Ce2Ni3Si5 (Ibam): calculated and measured properties

Band gap
- calculated, r2SCAN meta-GGA: 0.00 eV
- experiment: 0 eV (a metal, no gap)